[SevenNet-0 (machine-learned potential)] MoFeNi2 (P4/mmm): average volume per atom = 12 Å³ per atom
[LDA] vanadia (Pmmn), +1% axial strain in the [100] direction: average volume per atom = 12 Å³ per atom [measured: unstrained V2O5 (Pmmn): volume 12.80 Å³/atom (292 K, diffraction)]
[WC] PdZn3 (P-6m2): average volume per atom = 14 Å³ per atom
[r2SCAN] zirconium oxide (C2/m): average volume per atom = 15 Å³ per atom [measured: ZrO2 (P21/c): volume 11.70 Å³/atom (diffraction)]